Relaxed structures from a DFT study of interstitial Pt in SiO2 (P3221)

They can include metastable forms and reference structures, such as a clean host or a free molecule. Learned potentials proposed many of the starting structures, and made any amorphous part.

A periodic cell (O48PtSi24, charge +2), relaxed in r2SCAN with forces of up to 0.20 eV/Å left:
73
Lattice="-4.9196 -8.521 0 -9.8392 0 0 0 0 -10.8317" pbc="T T T"
Si -5.959 -2.027 -10.83
O -11.829 -6.028 -10.288
O -6.96 -5.991 -10.252
O -9.383 -1.994 -10.291
O -4.484 -1.775 -10.242
Pt -9.15 -0.003 -9.931
O -9.403 -6.758 -9.618
O -4.461 -6.532 -9.57
O -6.911 -2.498 -9.577
O -2.039 -2.546 -9.614
Si -10.878 -6.5 -9.033
Si -6.07 -6.373 -8.978
Si -8.385 -2.417 -8.992
Si -3.523 -2.235 -9.017
O -11.483 -7.854 -8.377
O -6.5 -7.785 -8.351
O -4.088 -3.586 -8.352
O -8.903 -3.681 -8.218
O -8.614 -0.992 -8.091
O -10.902 -5.337 -7.922
O -6.024 -5.247 -7.864
O -3.451 -1.069 -7.917
Si -12.5 -8.422 -7.259
Si -7.482 -8.447 -7.217
Si -5.049 -4.153 -7.181
Si -10 -4.257 -7.137
O -13.471 -7.285 -6.689
O -8.466 -7.325 -6.62
O -10.91 -3.042 -6.618
O -6.017 -3.029 -6.57
O -6.807 -0.645 -6.087
O -1.635 -0.544 -6.053
O -4.155 -4.812 -6.019
O -9.179 -4.91 -5.923
Si -8.591 -6.308 -5.365
Si -3.655 -6.229 -5.44
Si -1.167 -1.953 -5.417
Si -6.126 -1.938 -5.388
O -12.006 -6.077 -4.84
O -4.668 -1.606 -4.788
O -7.139 -6.056 -4.72
O -9.554 -1.759 -4.743
O -4.638 -6.776 -4.286
O -2.215 -2.475 -4.309
O -9.594 -6.926 -4.249
O -7.08 -2.448 -4.191
Si -3.668 -2.22 -3.667
Si -11.048 -6.586 -3.645
Si -6.09 -6.575 -3.612
Si -8.568 -2.3 -3.589
O -4.255 -3.617 -3.107
O -6.554 -7.982 -2.971
O -9.057 -3.718 -3.005
O -11.725 -7.876 -2.939
O -10.934 -5.488 -2.47
O -5.994 -5.481 -2.416
O -3.551 -1.199 -2.415
O -8.549 -1.239 -2.342
Si -9.965 -4.37 -1.85
Si -5.082 -4.269 -1.896
Si -7.579 -0.103 -1.77
Si -2.568 -0.079 -1.813
O -10.939 -3.269 -1.176
O -8.38 -7.456 -1.119
O -5.983 -3.187 -1.112
O -13.535 -7.535 -0.938
O -3.987 -4.847 -0.813
O -9.018 -4.943 -0.67
O -6.563 -0.67 -0.651
O -1.593 -0.74 -0.672
Si -10.991 -2.153 -0.054
Si -8.446 -6.295 -0.013
Si -13.304 -6.109 -0.039

A periodic cell (O48PtSi24, charge +2), relaxed in r2SCAN with forces of up to 0.21 eV/Å left:
73
Lattice="-4.9196 -8.521 0 -9.8392 0 0 0 0 -10.8317" pbc="T T T"
Si -8.614 -6.281 -10.822
Si -3.488 -5.999 -10.78
Si -11.08 -2.227 -10.772
Si -6.063 -2.088 -10.826
O -9.562 -2.062 -10.279
O -4.602 -1.869 -10.211
O -4.754 -6.874 -10.071
O -7.185 -5.964 -10.142
O -12.103 -5.751 -9.834
O -9.671 -6.752 -9.704
O -7.07 -2.55 -9.664
O -2.197 -2.436 -9.526
Si -6.121 -6.542 -9.096
Si -8.546 -2.38 -9.045
Si -11.009 -6.491 -8.852
Si -3.682 -2.197 -8.928
O -6.543 -7.967 -8.498
O -11.619 -7.901 -8.394
O -9.011 -3.745 -8.341
O -4.152 -3.527 -8.177
O -5.782 -5.483 -7.96
O -8.58 -1.163 -7.988
O -3.678 -0.963 -7.896
O -10.806 -5.49 -7.617
Si -7.538 -8.435 -7.288
Si -7.638 -0.068 -7.266
Si -5.062 -4.305 -7.103
Si -9.921 -4.242 -7.099
O -8.307 -7.131 -6.738
O -13.506 -7.471 -6.589
O -10.861 -3.051 -6.563
O -6.125 -3.311 -6.389
O -6.692 -0.739 -6.15
O -1.767 -0.571 -6.091
O -4.128 -4.962 -5.969
O -8.959 -4.723 -5.889
Si -13.444 -6.375 -5.401
Si -8.382 -6.162 -5.447
Si -6.17 -2.043 -5.374
Si -1.208 -1.924 -5.427
O -11.922 -6.22 -4.887
O -6.924 -5.994 -4.781
O -4.696 -1.755 -4.781
O -9.633 -1.57 -4.713
O -9.368 -6.795 -4.331
O -2.211 -2.482 -4.287
O -4.528 -6.861 -4.148
O -7.167 -2.306 -4.103
Si -10.844 -6.564 -3.756
Si -3.679 -2.301 -3.658
Si -6.017 -6.584 -3.59
Si -8.651 -2.057 -3.551
O -4.215 -3.698 -3.053
O -11.234 -7.971 -3.029
O -6.669 -7.965 -3.006
O -9.197 -3.338 -2.777
O -10.877 -5.408 -2.631
O -3.605 -1.247 -2.412
O -8.546 -0.792 -2.4
O -5.955 -5.537 -2.35
Si -2.689 -0.071 -1.851
Si -12.141 -8.453 -1.838
Si -10.085 -4.274 -1.819
Si -5.105 -4.265 -1.842
O -6.078 -3.155 -1.205
O -8.447 -7.49 -1.061
O -12.928 -7.13 -1.135
O -11.2 -3.367 -1.062
Pt -4.754 -8.229 -0.875
O -9.112 -4.949 -0.73
O -1.591 -0.765 -0.737
O -4.094 -4.717 -0.634
O -6.513 -0.668 -0.64

A periodic cell (O108PtSi54, charge +2), relaxed in r2SCAN:
163
Lattice="7.3794 -4.2605 -10.8317 0 8.521 -10.8317 7.3794 4.2605 10.8317" pbc="T T T"
O 8.709 5.455 -17.485
O 5.719 3.693 -16.886
Si 6.228 2.299 -16.253
O 7.704 2.544 -15.649
O 7.684 6.01 -15.109
Si 8.673 2.007 -14.469
Si 11.144 6.221 -14.472
Si 6.236 6.253 -14.437
O 8.084 0.62 -13.892
O 10.611 4.836 -13.846
O 5.707 4.862 -13.817
O 8.753 3.085 -13.271
O 6.318 7.349 -13.251
O 11.21 7.329 -13.288
Si 7.201 0.011 -12.699
Si 4.788 4.235 -12.646
Si 9.696 4.24 -12.649
O 6.297 1.115 -11.974
O 3.858 5.388 -11.987
O 8.78 5.397 -12.005
O 8.257 -0.577 -11.585
O 5.725 3.63 -11.479
O 10.652 3.645 -11.489
O 13.142 7.787 -11.523
O 3.261 7.876 -11.451
O 8.205 7.893 -11.456
Si 6.253 2.258 -10.824
Si 3.866 6.501 -10.831
Si 8.741 6.508 -10.832
O 7.723 2.496 -10.21
O 5.314 6.75 -10.199
O 10.226 6.735 -10.223
Pt 0.618 8.521 -9.927
O 10.184 1.764 -9.671
O 5.268 1.75 -9.649
O 2.887 6.007 -9.609
O 7.766 6.008 -9.64
O 12.684 5.995 -9.623
O 7.792 -2.282 -9.549
Si 6.183 -2.106 -8.957
Si 3.804 1.991 -9.018
Si 8.727 2.026 -9.034
Si 1.422 6.103 -9.02
Si 6.304 6.249 -9.008
Si 11.19 6.263 -9.018
O 8.192 0.644 -8.381
O 5.753 4.879 -8.359
O 10.685 4.893 -8.358
O 8.207 9.147 -8.401
O 3.261 9.165 -8.406
O 13.146 9.256 -8.331
O 1.224 7.519 -8.105
O 3.868 3.116 -7.862
O 8.789 3.141 -7.873
O 6.331 7.39 -7.866
O 11.284 7.437 -7.914
O 6.252 -0.994 -7.834
Si 2.28 8.582 -7.266
Si 7.249 0.108 -7.184
Si 4.79 4.263 -7.214
Si 9.719 4.279 -7.215
Si 7.265 8.545 -7.233
Si 12.16 8.581 -7.202
O 6.31 1.242 -6.558
O 11.215 1.162 -6.587
O 3.804 5.404 -6.632
O 8.778 5.439 -6.617
O 13.683 5.467 -6.619
O 6.32 9.694 -6.607
O 11.211 9.713 -6.571
O 3.09 7.813 -6.134
O 8.189 7.938 -6.055
O 3.231 -0.577 -6.014
O 8.158 -0.579 -6.042
O 0.702 3.639 -5.965
O 5.665 3.692 -5.979
O 10.636 3.662 -6.035
Si 3.764 -1.961 -5.386
Si 8.674 -1.976 -5.43
Si 1.292 2.253 -5.389
Si 11.146 2.268 -5.409
Si 3.729 6.488 -5.443
Si 8.693 6.536 -5.437
Si 6.201 2.308 -5.348
O 10.153 -1.801 -4.821
O 5.229 -1.736 -4.754
O 2.75 2.531 -4.762
O 12.614 2.48 -4.763
O 5.184 6.775 -4.812
O 10.143 6.765 -4.771
O 7.658 2.523 -4.704
O 10.142 1.755 -4.255
O 2.752 5.99 -4.263
O 7.66 5.997 -4.319
O 12.615 6.037 -4.263
O 5.229 10.256 -4.272
O 5.182 1.744 -4.215
O 10.153 10.321 -4.207
Si 6.203 6.213 -3.677
Si 3.728 2.033 -3.582
Si 8.692 1.984 -3.588
Si 13.607 1.96 -3.605
Si 11.148 6.251 -3.617
Si 8.674 10.497 -3.596
O 8.191 0.582 -2.97
O 13.1 0.567 -2.968
O 5.668 4.828 -3.045
O 10.637 4.857 -2.989
O 8.161 9.099 -2.984
O 3.089 0.709 -2.889
O 6.309 7.281 -2.469
O 3.803 3.118 -2.394
O 8.778 3.083 -2.408
O 13.681 3.056 -2.41
O 11.217 7.359 -2.441
O 8.709 11.588 -2.373
Si 2.279 -0.062 -1.759
Si 12.159 -0.06 -1.823
Si 7.265 -0.024 -1.792
Si 9.72 4.241 -1.81
Si 4.79 4.258 -1.812
Si 7.25 8.414 -1.843
O 6.332 1.131 -1.161
O 3.869 5.406 -1.164
O 8.79 5.381 -1.153
O 6.254 9.518 -1.194
O 11.282 1.084 -1.113
O 1.223 1 -0.917
O 5.751 3.641 -0.665
O 10.684 3.627 -0.665
O 8.19 7.877 -0.644
Si 6.184 10.627 -0.068
Si 6.304 2.27 -0.018
Si 11.189 2.257 -0.007
Si 1.421 2.417 -0.004
Si 3.804 6.53 -0.008
Si 8.727 6.496 0.009
O 7.792 10.803 0.526
O 2.886 2.513 0.584
O 7.766 2.511 0.614
O 12.683 2.522 0.598
O 5.268 6.77 0.623
O 10.185 6.758 0.645
O 5.313 1.768 1.173
O 10.226 1.785 1.199
O 7.724 6.025 1.185
Si 3.866 2.018 1.805
Si 8.741 2.012 1.806
Si 6.253 6.263 1.799
O 5.726 4.891 2.454
O 10.652 4.876 2.462
O 8.259 9.095 2.558
O 6.296 7.407 2.947
O 3.858 3.133 2.961
O 8.778 3.124 2.978
Si 4.787 4.285 3.62
Si 9.695 4.281 3.622
Si 7.201 8.509 3.672
O 8.753 5.437 4.244
O 5.705 3.659 4.792
Si 6.236 2.268 5.411
O 7.684 2.51 6.083
O 7.703 5.974 6.623

A periodic cell (O48PtSi24), relaxed in r2SCAN with forces of up to 0.11 eV/Å left:
73
Lattice="-4.9196 -8.521 0 -9.8392 0 0 0 0 -10.8317" pbc="T T T"
O -7.048 -6.018 -10.257
O -9.481 -2.002 -10.347
O -11.933 -6.046 -10.166
O -4.556 -1.754 -10.231
Pt -9.34 -0.013 -9.931
O -7.006 -2.477 -9.69
O -9.481 -6.78 -9.636
O -2.121 -2.512 -9.607
O -4.57 -6.542 -9.527
Si -10.945 -6.553 -8.988
Si -6.14 -6.41 -8.989
Si -8.447 -2.243 -9.001
Si -3.607 -2.242 -9.017
O -9.055 -3.647 -8.451
O -4.152 -3.604 -8.358
O -11.449 -7.939 -8.329
O -6.659 -7.773 -8.321
O -6.122 -5.265 -7.869
O -3.553 -1.103 -7.876
O -10.881 -5.417 -7.84
O -8.263 -1.378 -7.622
Si -7.563 -8.488 -7.19
Si -9.95 -4.239 -7.244
Si -5.104 -4.206 -7.2
Si -7.464 -0.042 -7.159
O -13.393 -7.425 -6.608
O -10.885 -3.088 -6.603
O -6.024 -3.064 -6.551
O -8.507 -7.361 -6.546
O -4.179 -4.917 -6.081
O -8.993 -4.822 -6.076
O -1.696 -0.611 -6.051
O -6.51 -0.532 -5.944
Si -13.464 -6.295 -5.448
Si -8.503 -6.208 -5.416
Si -10.975 -1.99 -5.42
Si -6.064 -1.969 -5.364
O -11.995 -6.055 -4.825
O -7.037 -6 -4.78
O -4.574 -1.833 -4.782
O -9.531 -1.726 -4.756
O -4.61 -6.803 -4.273
O -2.117 -2.532 -4.253
O -9.494 -6.693 -4.247
O -7.075 -2.474 -4.207
Si -10.984 -6.555 -3.666
Si -6.055 -6.539 -3.611
Si -3.582 -2.321 -3.614
Si -8.543 -2.232 -3.582
O -11.428 -7.99 -3.08
O -6.61 -7.918 -2.978
O -4.073 -3.704 -2.952
O -9.093 -3.611 -2.947
O -10.949 -5.456 -2.484
O -3.584 -1.167 -2.486
O -5.969 -5.436 -2.432
O -8.472 -1.1 -2.424
Si -12.384 -8.485 -1.867
Si -10.027 -4.316 -1.832
Si -5.035 -4.286 -1.788
Si -2.644 -0.037 -1.842
O -13.186 -7.151 -1.401
O -8.475 -7.418 -1.164
O -11.045 -3.249 -1.174
O -5.966 -3.107 -1.192
O -9.085 -4.922 -0.668
O -1.747 -0.747 -0.701
O -6.529 -0.587 -0.698
O -4.144 -4.879 -0.578
Si -13.37 -6.278 -0.028
Si -8.534 -6.285 -0.017
Si -11.056 -2.113 -0.044
Si -6.024 -1.973 -0.041

A periodic cell (O48PtSi24, charge -2), relaxed in r2SCAN with forces of up to 0.31 eV/Å left:
73
Lattice="-4.9196 -8.521 0 -9.8392 0 0 0 0 -10.8317" pbc="T T T"
Si -13.39 -6.195 -10.814
Si -1.412 -2.442 -10.817
Pt -14.4 -8.174 -10.718
Si -8.369 -6.302 -10.723
O -11.807 -5.968 -10.246
O -4.742 -1.697 -10.179
O -6.909 -6.019 -10.139
O -9.834 -2.112 -10.104
O -7.229 -2.46 -9.848
O -2.451 -2.888 -9.674
O -9.4 -6.752 -9.56
O -4.241 -5.824 -9.205
Si -5.733 -6.454 -9.057
Si -8.614 -2.321 -9.057
Si -10.927 -6.516 -9.043
Si -3.78 -2.242 -9.006
O -11.479 -7.904 -8.399
O -6.205 -7.901 -8.382
O -8.93 -3.702 -8.277
O -4.551 -3.281 -8.084
O -3.33 -1.006 -8.082
O -8.52 -1.154 -7.942
O -10.861 -5.441 -7.817
O -6.172 -5.464 -7.744
Si -7.293 -8.466 -7.349
Si -7.524 -0.051 -7.297
Si -9.924 -4.316 -7.16
Si -5.26 -4.33 -7.092
O -8.226 -7.301 -6.753
O -10.856 -3.14 -6.557
O -13.325 -7.474 -6.52
O -6.27 -3.429 -6.191
O -6.58 -0.801 -6.224
O -4.115 -4.938 -6.104
O -1.62 -0.643 -6.093
O -9.056 -4.937 -5.952
Si -8.517 -6.383 -5.467
Si -13.453 -6.303 -5.412
Si -10.952 -2.006 -5.411
Si -6.143 -2.07 -5.342
O -4.603 -1.854 -4.902
O -12.028 -6.022 -4.718
O -9.515 -1.765 -4.736
O -9.652 -7.13 -4.61
O -7.204 -6.155 -4.57
O -4.686 -6.801 -4.309
O -2.144 -2.474 -4.26
O -7.061 -2.26 -4.039
Si -10.945 -6.715 -3.714
Si -3.635 -2.245 -3.675
Si -6.062 -6.574 -3.508
Si -8.549 -2.055 -3.463
O -11.489 -8.065 -3.071
O -4.122 -3.603 -2.974
O -6.479 -7.968 -2.798
O -10.406 -5.583 -2.702
O -8.991 -3.422 -2.743
O -3.629 -1.026 -2.616
O -5.953 -5.382 -2.433
O -8.63 -0.837 -2.43
Si -9.85 -4.4 -1.8
Si -5.04 -4.213 -1.772
Si -2.611 -0.108 -1.763
Si -12.554 -8.214 -1.74
O -12.788 -6.607 -1.604
O -6.02 -3.021 -1.258
O -11.052 -3.551 -1.127
O -8.352 -7.477 -1.012
O -1.925 -1.084 -0.681
O -6.599 -0.488 -0.713
O -8.901 -4.956 -0.618
O -4.151 -4.715 -0.559
Si -6.16 -1.896 -0.104

A periodic cell (O48PtSi24, charge -1, atomic moments summing to 0.8 μB), relaxed in r2SCAN with forces of up to 0.41 eV/Å left:
73
Lattice="-4.9196 -8.521 0 -9.8392 0 0 0 0 -10.8317" pbc="T T T"
Si -6.05 -2.059 -10.821
O -9.33 -2.194 -10.514
O -4.548 -1.797 -10.261
O -7.231 -5.709 -10.205
O -12.066 -6.103 -10.081
O -9.576 -6.749 -9.671
O -4.808 -6.483 -9.744
O -2.057 -2.482 -9.728
O -6.959 -2.63 -9.636
Pt -9.272 -0.237 -9.196
Si -3.519 -2.236 -9.099
Si -6.244 -6.188 -9.036
Si -11.016 -6.607 -8.946
Si -8.417 -2.301 -8.91
O -9.129 -3.736 -8.477
O -6.772 -7.566 -8.395
O -3.995 -3.611 -8.4
O -11.384 -8.023 -8.296
O -3.472 -1.071 -7.98
O -6.082 -5.096 -7.874
O -10.962 -5.461 -7.806
Si -7.552 -8.425 -7.269
O -7.867 -1.853 -7.348
Si -7.532 -0.238 -7.258
Si -10.004 -4.279 -7.249
Si -4.943 -4.153 -7.208
O -13.477 -7.605 -6.643
O -10.911 -3.102 -6.604
O -8.543 -7.413 -6.506
O -5.59 -2.946 -6.407
O -4.065 -5.039 -6.196
O -1.613 -0.551 -6.195
O -9.071 -4.881 -6.06
O -6.517 -0.422 -5.922
Si -13.458 -6.437 -5.538
Si -1.155 -1.935 -5.494
Si -8.558 -6.25 -5.388
Si -6.024 -1.825 -5.332
O -11.99 -6.22 -4.916
O -7.075 -6.021 -4.788
O -9.579 -1.686 -4.771
O -4.676 -1.469 -4.504
O -2.219 -2.391 -4.367
O -4.62 -6.818 -4.32
O -7.104 -2.488 -4.305
O -9.518 -6.723 -4.179
Si -11.041 -6.574 -3.671
Si -8.555 -2.242 -3.654
Si -6.052 -6.537 -3.647
Si -3.595 -2.174 -3.56
O -4.125 -3.612 -3.056
O -6.591 -7.901 -2.98
O -9.118 -3.632 -3.045
O -11.504 -7.908 -2.902
O -11.114 -5.339 -2.631
O -5.931 -5.426 -2.48
O -8.472 -1.146 -2.465
O -3.401 -1.211 -2.28
Si -10.135 -4.258 -1.951
Si -5.011 -4.249 -1.868
Si -7.541 -0.032 -1.768
Si -2.49 -0.006 -1.734
O -11.089 -3.121 -1.328
O -5.964 -3.143 -1.197
O -13.407 -7.392 -1.141
O -8.347 -7.411 -1.057
O -9.273 -4.975 -0.8
O -4.008 -4.844 -0.747
O -6.602 -0.676 -0.628
O -1.457 -0.597 -0.638
Si -10.883 -2.079 -0.095
Si -8.625 -6.208 -0.019
Si -3.629 -6.229 -0.015

A periodic cell (O48PtSi24, charge +4), relaxed in r2SCAN with forces of up to 0.16 eV/Å left:
73
Lattice="-4.9196 -8.521 0 -9.8392 0 0 0 0 -10.8317" pbc="T T T"
O -11.917 -6.011 -10.219
O -9.574 -1.983 -10.202
O -4.534 -1.8 -10.191
O -7.082 -5.794 -10.109
Pt -9.748 -0.006 -9.926
O -2.165 -2.738 -9.758
O -9.452 -6.735 -9.679
O -4.654 -6.544 -9.653
O -6.998 -2.52 -9.648
Si -10.885 -6.452 -9.027
Si -8.416 -2.356 -8.992
Si -3.574 -2.357 -9.03
Si -6.162 -6.246 -8.908
O -6.415 -7.858 -8.476
O -11.415 -7.82 -8.363
O -4.157 -3.694 -8.363
O -8.559 -0.812 -8.28
O -8.887 -3.551 -8.104
O -3.319 -1.192 -7.952
O -10.872 -5.268 -7.949
O -6.059 -5.306 -7.66
Si -12.465 -8.336 -7.274
Si -2.509 -0.019 -7.247
Si -9.989 -4.239 -7.09
Si -5.041 -4.154 -7.085
O -8.376 -7.341 -6.75
O -13.469 -7.211 -6.745
O -10.924 -3.065 -6.535
O -5.918 -2.944 -6.527
O -6.844 -0.621 -6.097
O -1.536 -0.526 -6.092
O -9.153 -4.97 -5.935
O -4.117 -4.77 -5.937
Si -8.571 -6.381 -5.423
Si -3.619 -6.216 -5.44
Si -1.128 -1.93 -5.383
Si -6.095 -1.86 -5.348
O -11.959 -6.11 -4.869
O -7.126 -6.176 -4.758
O -9.508 -1.727 -4.74
O -4.668 -1.47 -4.677
O -9.588 -7.045 -4.335
O -4.589 -6.806 -4.299
O -2.206 -2.361 -4.276
O -7.037 -2.408 -4.165
Si -11.024 -6.654 -3.68
Si -6.045 -6.603 -3.651
Si -8.537 -2.307 -3.595
Si -3.646 -2.151 -3.603
O -9.024 -3.757 -3.093
O -4.232 -3.562 -3.096
O -6.448 -8.006 -2.938
O -11.777 -7.886 -2.925
O -10.844 -5.563 -2.509
O -6.005 -5.467 -2.501
O -8.554 -1.309 -2.292
O -3.442 -1.197 -2.272
Si -9.955 -4.365 -1.945
Si -5.072 -4.291 -1.944
Si -7.423 -8.51 -1.783
Si -7.552 -0.187 -1.755
O -10.965 -3.206 -1.373
O -8.236 -7.332 -1.089
O -5.96 -3.261 -1.09
O -3.974 -4.982 -0.926
O -13.487 -7.721 -0.742
O -9.079 -4.835 -0.667
O -6.497 -0.709 -0.674
O -1.496 -0.661 -0.542
Si -11.079 -2.277 -0.118
Si -13.34 -6.172 -0.035
Si -8.491 -6.173 -0.005
Si -5.968 -2.079 -0.011

A periodic cell (O48PtSi24, charge +3, atomic moments summing to 0.9 μB), relaxed in r2SCAN with forces of up to 0.19 eV/Å left:
73
Lattice="-4.9196 -8.521 0 -9.8392 0 0 0 0 -10.8317" pbc="T T T"
O -11.875 -5.984 -10.228
O -7.032 -5.881 -10.185
O -9.5 -1.993 -10.233
O -4.512 -1.796 -10.217
Pt -9.536 -0.003 -9.931
O -2.113 -2.65 -9.681
O -9.432 -6.734 -9.647
O -4.58 -6.533 -9.627
O -6.956 -2.545 -9.636
Si -10.879 -6.463 -9.017
Si -8.392 -2.409 -9.001
Si -3.554 -2.287 -9.015
Si -6.136 -6.291 -8.941
O -11.457 -7.833 -8.387
O -6.435 -7.818 -8.418
O -4.126 -3.625 -8.337
O -8.89 -3.633 -8.165
O -8.542 -0.908 -8.214
O -10.884 -5.31 -7.903
O -3.388 -1.104 -7.943
O -6.057 -5.256 -7.761
Si -12.467 -8.378 -7.266
Si -7.45 -8.472 -7.239
Si -9.988 -4.243 -7.1
Si -5.052 -4.147 -7.118
O -13.474 -7.262 -6.722
O -8.404 -7.298 -6.703
O -10.904 -3.032 -6.59
O -5.972 -2.979 -6.532
O -6.81 -0.618 -6.085
O -1.591 -0.523 -6.075
O -4.147 -4.806 -5.973
O -9.162 -4.923 -5.907
Si -8.573 -6.336 -5.394
Si -3.643 -6.238 -5.438
Si -6.108 -1.889 -5.353
Si -1.148 -1.929 -5.404
O -11.986 -6.11 -4.861
O -7.128 -6.111 -4.73
O -9.533 -1.721 -4.745
O -4.667 -1.529 -4.719
O -9.586 -6.994 -4.306
O -4.612 -6.807 -4.285
O -2.209 -2.422 -4.304
O -7.065 -2.417 -4.17
Si -11.028 -6.635 -3.676
Si -6.067 -6.599 -3.627
Si -8.562 -2.289 -3.593
Si -3.651 -2.191 -3.636
O -9.061 -3.722 -3.057
O -4.239 -3.605 -3.123
O -6.506 -8.005 -2.953
O -11.73 -7.906 -2.944
O -10.896 -5.541 -2.499
O -5.988 -5.493 -2.445
O -8.556 -1.264 -2.311
O -3.479 -1.231 -2.326
Si -9.97 -4.378 -1.913
Si -5.071 -4.284 -1.933
Si -7.549 -0.148 -1.765
Si -2.529 -0.054 -1.79
O -10.971 -3.263 -1.274
O -8.311 -7.421 -1.093
O -5.965 -3.215 -1.131
O -3.975 -4.895 -0.866
O -13.464 -7.618 -0.816
O -9.049 -4.902 -0.691
O -6.541 -0.694 -0.643
O -1.517 -0.706 -0.607
Si -11.054 -2.235 -0.089
Si -8.475 -6.241 -0.018
Si -13.313 -6.117 -0.029
Si -5.96 -2.064 -0.015

A periodic cell (O48PtSi24, charge +2), relaxed in r2SCAN with forces of up to 0.34 eV/Å left:
73
Lattice="-4.9196 -8.521 0 -9.8392 0 0 0 0 -10.8317" pbc="T T T"
Si -13.259 -6.551 -10.78
Si -10.808 -2.123 -10.809
Si -8.463 -6.437 -10.726
Si -5.709 -1.992 -10.719
O -11.785 -6.197 -10.252
O -6.956 -6.017 -10.307
O -9.274 -2.012 -10.319
O -4.268 -1.725 -10.125
O -4.488 -6.655 -9.598
O -6.806 -2.409 -9.638
O -1.87 -2.473 -9.519
O -9.361 -6.731 -9.424
Si -5.987 -6.392 -9.053
Si -8.307 -2.209 -9.03
Si -10.857 -6.358 -8.926
Si -3.329 -2.226 -8.887
O -6.532 -7.745 -8.382
O -3.94 -3.593 -8.303
O -8.714 -3.507 -8.171
O -11.443 -7.566 -8.068
O -10.861 -5 -8.06
O -8.366 -0.908 -8.085
O -5.989 -5.19 -7.98
O -3.328 -1.096 -7.745
Si -12.528 -8.334 -7.178
Si -7.431 -8.338 -7.193
Si -5.037 -4.123 -7.237
Si -9.889 -4.046 -7.195
O -5.908 -2.887 -6.668
O -8.448 -7.245 -6.595
O -10.697 -2.79 -6.576
O -13.638 -7.346 -6.536
O -4.303 -4.811 -5.979
O -6.762 -0.486 -5.974
O -1.553 -0.309 -5.972
O -9.288 -4.856 -5.932
Si -6.374 -1.951 -5.455
Si -8.686 -6.234 -5.372
Si -3.791 -6.209 -5.386
Si -1.38 -1.81 -5.423
O -12.13 -6.059 -4.817
O -7.751 -2.567 -4.823
O -2.77 -2.354 -4.843
O -7.29 -5.9 -4.604
O -9.689 -6.909 -4.288
O -5.286 -1.841 -4.272
O -10.184 -1.734 -4.156
O -4.754 -6.62 -4.132
Si -11.159 -6.65 -3.687
Si -8.832 -2.387 -3.685
Si -3.853 -2.266 -3.676
Si -6.237 -6.469 -3.548
O -3.981 -3.768 -3.052
O -11.784 -8.004 -3.05
O -9.071 -3.877 -2.941
O -6.697 -7.808 -2.835
O -11.067 -5.551 -2.494
O -3.433 -1.286 -2.468
O -6.099 -5.271 -2.323
O -8.175 -1.657 -2.305
Pt -7.272 -3.569 -2.02
Si -4.718 -4.448 -1.831
Si -7.386 -0.257 -1.755
Si -10.127 -4.524 -1.739
Si -2.562 -0.153 -1.718
O -10.929 -3.305 -1.101
O -5.554 -3.29 -0.965
O -8.462 -7.702 -0.89
O -3.801 -5.332 -0.938
O -6.18 -0.804 -0.85
O -13.288 -7.903 -0.847
O -9.119 -5.188 -0.698
O -1.464 -0.782 -0.716

A periodic cell (O48PtSi24, charge -1, atomic moments summing to 0.8 μB), relaxed in r2SCAN with forces of up to 0.16 eV/Å left:
73
Lattice="-4.9196 -8.521 0 -9.8392 0 0 0 0 -10.8317" pbc="T T T"
Si -8.606 -6.174 -10.819
Si -6.099 -1.903 -10.766
O -7.108 -6.007 -10.243
O -9.575 -1.69 -10.168
O -12.011 -5.983 -10.065
O -4.651 -1.646 -10.088
O -4.64 -6.818 -9.78
O -2.121 -2.426 -9.763
O -9.538 -6.738 -9.625
O -7.118 -2.464 -9.633
Si -6.068 -6.509 -9.108
Si -3.541 -2.223 -9.064
Si -10.997 -6.545 -8.961
Si -8.586 -2.219 -9.018
O -3.973 -3.676 -8.486
O -6.606 -7.845 -8.392
O -9.121 -3.603 -8.375
O -11.49 -7.94 -8.318
O -5.934 -5.359 -7.982
O -10.928 -5.445 -7.785
O -3.458 -1.166 -7.829
O -8.53 -1.101 -7.848
Si -4.979 -4.224 -7.354
Si -7.491 -8.496 -7.211
Si -10.034 -4.243 -7.205
Si -7.56 -0.006 -7.175
O -5.867 -2.988 -6.852
O -13.377 -7.334 -6.56
O -11.037 -3.137 -6.592
O -8.442 -7.373 -6.542
O -9.073 -4.853 -6.064
O -4.153 -4.83 -6.099
O -1.585 -0.571 -6.073
O -6.692 -0.668 -5.989
Si -6.131 -2.115 -5.518
Si -8.569 -6.228 -5.398
Si -3.63 -6.195 -5.416
Si -10.97 -1.991 -5.445
O -9.45 -1.914 -4.935
O -4.722 -1.849 -4.765
O -7.126 -5.966 -4.735
O -12.031 -5.928 -4.748
O -7.185 -2.952 -4.653
O -9.59 -6.731 -4.261
O -4.671 -6.672 -4.274
O -2.175 -2.376 -4.263
Si -8.454 -2.451 -3.705
Si -11.049 -6.511 -3.588
Si -6.097 -6.401 -3.58
Si -3.651 -2.205 -3.622
O -11.564 -7.904 -3.032
O -9.074 -3.819 -3.041
O -6.659 -7.767 -2.89
O -4.067 -3.574 -2.887
O -7.483 -1.646 -2.634
O -3.635 -1.01 -2.528
O -10.975 -5.43 -2.39
O -5.971 -5.296 -2.417
Pt -9.708 -0.86 -2.306
Si -7.584 -0.089 -1.868
Si -7.693 -8.395 -1.793
Si -10.047 -4.246 -1.819
Si -5.017 -4.182 -1.727
O -13.176 -7.2 -1.241
O -8.629 -7.223 -1.223
O -11.035 -3.106 -1.219
O -5.926 -3.07 -1.035
O -9.147 -4.771 -0.566
O -4.097 -4.814 -0.569
O -6.652 -0.528 -0.554
O -1.962 -0.496 -0.536
Si -1.135 -1.871 -0.133
Si -13.397 -6.228 -0.011
